Simulation summary

Task: estimate the HSE06+D3 result for zinc-blende gallium antimonide (F-43m).
Answer: modulus of elasticity in shear (isotropic) 37.5 GPa, isotropic modulus of elasticity E 93.3 GPa, isotropic Poisson's ratio 0.244, elastic stiffness c11 94.8 GPa, elastic stiffness c12 43.6 GPa and elastic stiffness c13 43.6 GPa
In experiments on GaSb (F-43m), the shear modulus is 34 GPa (polycrystal, 298 K), the Young's modulus is 76 GPa (cubic, 298 K), the Poisson's ratio is 0.248 (isotropic average of measured elastic constants), the C11 is 88.5 GPa (cubic, 298 K) and the C12 is 40.33 GPa (cubic, single crystal, 298 K).

Q: What does r2SCAN0 give for the europium palladium silicide EuPd2Si2 (I4/mmm)?
A: The formation enthalpy is -0.85 eV per atom.